Task: estimate the r2SCAN+D3(BJ) result for the MgZn₂Te₃ (100) surface [Imm2, orthorhombic] (t_film = 10.9 Å).
Answer: CBM depth below vacuum 3.21 eV

Task: estimate the LDA result for a sheet of α-germanium monoselenide [Pnma, orthorhombic] (N = 2 layers).
Answer: CBM depth below vacuum 3.80 eV
In experiments on GeSe (Pnma), the electron affinity is 4.27 eV (ionisation energy less the band gap).

Q: What does HSE03 give for a sheet of indium monoselenide [R3m, rhombohedral] (N = 2 layers)?
A: The CBM depth below vacuum is 4.32 eV.
Measurements on InSe (layered, R3m) find an electron affinity of 4.45 eV (few layers).

Task: estimate the PBE+D3(BJ) result for a sheet of WSSe [P3m1] (3 layers) (remark: doubtful).
Answer: CBM depth below vacuum 5.25 eV

Q: What does PBEsol give for Ge substituting for C in a sheet of C (1 in 32) (remark: doubtful)?
A: The CBM depth below vacuum is 4.26 eV.

Task: estimate the LDA result for a sheet of SnGeSe2 [P21/m] (2 layers).
Answer: CBM depth below vacuum 4.27 eV

Task: estimate the LDA result for a sheet of alpha-stannous oxide (N = 5 layers).
Answer: CBM depth below vacuum 4.27 eV
Experiment gives SnO (P4/nmm) an electron affinity of 3.8 eV (printed film about 4 nm thick, UPS).

Task: estimate the RPBE result for the MgLiP (101̄0) surface [P6̄2m, hexagonal] (t_film = 17.0 Å).
Answer: CBM depth below vacuum 3.19 eV

Task: estimate the HSE06+D4 result for a sheet of LiOH [P4/nmm] (2 layers).
Answer: CBM depth below vacuum 0.75 eV

Task: estimate the HSE06 result for the (010) surface of In3GaAs2Sb2 [Cm] (8.8 Å film).
Answer: CBM depth below vacuum 3.74 eV

Task: estimate the HSEsol result for Sn_Sb in a sheet of InSbSe₂Te (14.3% Sn-doped) (remark: doubtful: the step to a band edge, which was taken from another method's bands, may not hold here).
Answer: CBM depth below vacuum 5.52 eV

Q: What does r2SCAN give for a sheet of SnBiSbTe₄ [C2/m, monoclinic] (N = 2 layers)?
A: The CBM depth below vacuum is 4.26 eV.

Q: What does PBE give for the Sc₂InN₃ (010) surface [Immm, orthorhombic] (t_film = 4.5 Å)?
A: The CBM depth below vacuum is 2.41 eV.

Q: What does PBE give for the silver diphosphide (001) surface [P2₁/c, monoclinic] (t_film = 18.1 Å)?
A: The CBM depth below vacuum is 4.88 eV.

Q: What does r2SCAN give for the anticotunnite caesium selenide (001) surface (t_film = 21.4 Å)?
A: The CBM depth below vacuum is 0.80 eV.

Task: estimate the HSE06@PBE result for the Cs₃HBr₂ (112̄0) surface [P6̄m2, hexagonal] (t_film = 4.9 Å).
Answer: CBM depth below vacuum 1.03 eV

Task: estimate the PBE0@PBE result for the lanthanum tantalate (010) surface [P2/c, monoclinic] (t_film = 5.7 Å).
Answer: CBM depth below vacuum 1.24 eV

Task: estimate the HSE06@PBE result for the (110) surface of AlInN2 [P4/mmm] (8.8 Å film).
Answer: CBM depth below vacuum 3.00 eV

Task: estimate the LDA result for the GaAlNP (112̄0) surface [P3m1, trigonal] (t_film = 7.0 Å).
Answer: CBM depth below vacuum 4.50 eV

Task: estimate the PBEsol result for the wurtzite aluminum nitride (101̄0) surface (t_film = 5.4 Å).
Answer: CBM depth below vacuum 3.21 eV
Measurements on AlN (wurtzite, P63mc) find an electron affinity of 1.9 eV (298 K).

Task: estimate the HSE06 result for the Cd₃SeTe₂ (100) surface [I4̄m2, tetragonal] (t_film = 4.5 Å).
Answer: CBM depth below vacuum 3.25 eV

Q: What does HSE06 give for the (010) surface of Pb3Sn2Se2Te3 [Imm2] (12.5 Å film)?
A: The CBM depth below vacuum is 3.42 eV.

Task: estimate the PBEsol result for the yttrium niobate (001) surface [P2/c, monoclinic] (t_film = 10.5 Å).
Answer: CBM depth below vacuum 3.73 eV

Q: What does r2SCAN give for a sheet of MoS2?
A: The CBM depth below vacuum is 4.35 eV.